Crystal, Symmetry, System, Method, Remark, Result, expt.
tetragonal Ga3Sb2As, I-4m2, -, PBEsol, without LO-TO splitting, maximum zone-center phonon frequency (no LO-TO splitting) 237 cm^-1, -
γ-CuI, F-43m, -, revPBE, -, hole effective mass m_h* harmonically averaged over directions 0.428 m0, hole mass = 1.4 m_e (γ)
orthorhombic NbWAl6, Cmmm, -, PET-OMat-S (machine-learned potential), -, G_H 89.34 GPa; E_Hill 218.7 GPa; Poisson's ratio (Hill) 0.224; isotropic aggregate V_P 6.556 km/s; aggregate shear-wave velocity V_S 3.909 km/s; θ_D from the mean sound velocity 515.9 K, -
NaLi2Bi, Fm-3m, -, r2SCAN, -, effective mass of electrons 0.26 m0, -
D022 VAl3, I4/mmm, -, PBE, -, atomic volume 14.8 Å³ per atom, -
Mo3W, Fm-3m, -, PBEsol, -, isotropic aggregate V_P 6.102 km/s; aggregate shear-wave velocity V_S 3.260 km/s; θ_D from the mean sound velocity 435.4 K, -
tetragonal WP (tungsten phosphide), I41md, -, PBEsol, -, c13 187.7 GPa; c33 347.9 GPa; c44 116.6 GPa; Poisson's ratio (Hill) 0.295; isotropic aggregate V_P 5.852 km/s; aggregate shear-wave velocity V_S 3.155 km/s, -
Li8SO3, Pm-3m, -, LDA, doubtful: the cell and its end members may not have kept one structure, enthalpy of mixing ΔH_mix from the Fm-3m end members Li2O and Li2S 120.0 meV/atom, -
CaAl2Ga2, P-3m1, -, PET-OMAD-S (machine-learned potential), -, lowest zone-center optical phonon frequency (negative if imaginary) 106.8 cm^-1, -
tetragonal YPS4 (yttrium thiophosphate), I-4, -, r2SCAN, doubtful: it includes the strain energy of another functional's geometry, E_form -1.06 eV/atom, -
cubic PbCl2 (lead chloride), Fm-3m, with the lattice vectors of BaCl2, PBEsol, -, effective mass of electrons 0.50 m0, -
hexagonal SrP, P-62m, -, PET-OMAD-S (machine-learned potential), -, compression modulus 46 GPa, -
hexagonal MgCu2, P6/mmm, -, PET-OMat-S (machine-learned potential), -, G_H 32.25 GPa; E_Hill 85.32 GPa; c11 153.8 GPa; c12 82.31 GPa; c13 47.65 GPa; c33 95.94 GPa, MgCu2 (Fd-3m): shear modulus = 36 GPa (Voigt average from measured stiffnesses)
D022 NbPd3, I4/mmm, -, LDA, -, density of states within about 0.2 eV of the Fermi energy 0.456 states/eV per atom; avg. Fermi velocity v_F 4.667 10⁵ m/s, -
trigonal SrAl2Si2, P-3m1, -, PBEsol, doubtful, electrical resistivity at 300 K 53.9 micro-ohm cm, -
vacancy-ordered double perovskite Rb2ZrCl6, Fm-3m, -, WC, doubtful, hole effective mass m_h* harmonically averaged over directions 1.799 m0, -
c-boron phosphide, -, -, PBE, -, calculated band-gap energy 1.30 eV, band gap = 2.0 eV (300 K)
tetragonal Ca2ZnN2, I4/mmm, -, HSE06@PBE, -, calculated E_g^dir 1.977 eV, "smallest direct gap = 1.9 eV (crystalline Ca2ZnN2, powder)"
cubic Li3Sb (lithium antimonide), Fm-3m, -, MS2, -, calculated E_g^dir 2.926 eV, "Li3Sb (Fm-3m): smallest direct gap = 3.1 eV (film, optical)"
tetragonal Ti2NbCN2, I4/mmm, with the lattice vectors of Ti2HfCN2, optB86b-vdW, -, density of states within about 0.2 eV of the Fermi energy 0.382 states/eV per atom, -
cubic MgNiAs, F-43m, -, PBEsol, without LO-TO splitting, maximum zone-center phonon frequency (no LO-TO splitting) 291 cm^-1, -
tetragonal Ti3Ru2Al, P4/mmm, -, PET-OMat-S (machine-learned potential), -, E_form -0.59 eV/atom, -
perovskite potassium tantalate, -, -, r2SCAN+rVV10, -, Poisson's ratio (Hill) 0.237; isotropic aggregate V_P 7.518 km/s; aggregate shear-wave velocity V_S 4.412 km/s; θ_D from the mean sound velocity 624.4 K, "Poisson's ratio = 0.27, Debye temperature = 594 K (cubic perovskite, from elastic constants)"
tetragonal PbSe2 (lead diselenide), P42/mnm, -, PBEsol, -, lowest zone-center optical phonon frequency (negative if imaginary) -73.19 cm^-1, -